Ba2AgN [R3m]
functional: SCAN
calculated direct band gap: 0.954 eV

SiSe2 [P-3m1]
functional: HSE06+D3(BJ)
calculated direct band gap: 1.923 eV

GaS [R-3m], -3% uniaxial strain along [11-20], other dimensions held
functional: revPBE0
calculated direct band gap: 3.731 eV
experiment: GaS (3-layer polytype, R-3m): band gap 2.55 eV (film, room-temperature photoluminescence)

MgO [P63/m]
functional: HSE06 hybrid DFT
calculated direct band gap: 4.958 eV
experiment: MgO (magnesia, Fm-3m): band gap 7.8 eV

anatase-type ZrO2 [I41/amd]
functional: HSE06 hybrid DFT
calculated direct band gap: 5.799 eV
experiment: ZrO2 (monoclinic, P21/c): smallest direct gap 5.3 eV (electron energy loss spectroscopy)

HfSnO4 [Cmmm]
functional: WC
calculated direct band gap: 2.113 eV

Sr2AsI [R-3m]
functional: HSE06 hybrid DFT
calculated direct band gap: 2.356 eV

LaAuSe2 [Pnnm], -4.5% biaxial strain in the (010) plane, other dimensions held
functional: HSE06 hybrid DFT
calculated direct band gap: 2.092 eV
strain energy: 35.01 meV atom⁻¹
mean biaxial stress (tension positive): -4.750 GPa

Ca2AlNbO6 [I4/m], on the lattice of Sr2AlNbO6
functional: r2SCAN meta-GGA
calculated direct band gap: 3.689 eV

CaBe5P4 [P-3m1]
functional: DD-PBE0
calculated direct band gap: 2.002 eV

GaAl2N3 [I-4m2], -4.5% uniaxial strain along [001], other dimensions held
functional: GGA-PBEsol
calculated direct band gap: 3.507 eV
experiment: GaAl2N3 (alloy, P63mc): band gap 4.87 eV (film, optical transmittance and reflectance)

In2Ga2AlN5 [R3m]
functional: r2SCAN meta-GGA
calculated direct band gap: 0.862 eV

BTeF [P3m1]
functional: DD-PBE0
calculated direct band gap: 3.558 eV

Rb2CaMgAs2 [P-4m2]
functional: DD-r2SCANH
calculated direct band gap: 2.468 eV

In4BAs2PSb2 [Cm], -2.4% biaxial strain in the (001) plane
functional: HSE12s+SOC
calculated direct band gap: 0.390 eV
strain energy: 11.40 meV atom⁻¹
mean biaxial stress (tension positive): -2.933 GPa

BaSrSn2S6 [Amm2]
functional: PBE0
calculated direct band gap: 1.592 eV

cotunnite-type PbBr2 [Pnma]
functional: HSE06 hybrid DFT
calculated direct band gap: 4.215 eV
experiment: optical gap 3.97 eV (8 K, polarized reflectance)

In2IClBr4 [P1]
functional: HSE06+D3(BJ)
calculated direct band gap: 3.408 eV

Cs2KBr3 [P-3m1]
functional: HSE06 hybrid DFT
calculated direct band gap: 5.404 eV

Mg2HgZn2Te5 [R3m], +2.25% shear strain between [0001] and [11-20]
functional: r2SCAN+D4
calculated direct band gap: 1.073 eV

Ba2CdB2O6 [C2/m], +3% uniaxial strain along [010]
functional: HSE06 hybrid DFT
calculated direct band gap: 5.077 eV

In2Al3As2Sb3 [R3m], -1.5% biaxial strain in the (0001) plane
functional: r2SCANh
calculated direct band gap: 1.140 eV

Zn2SeTe [R3m]
functional: r2SCAN+D4
calculated direct band gap: 1.042 eV
experiment: ZnSe0.5Te0.5 (alloy, F-43m): band gap 2.12 eV

PbBe3TeSSe2 [Cm]
functional: PBEsol+D3(BJ)
calculated direct band gap: 1.852 eV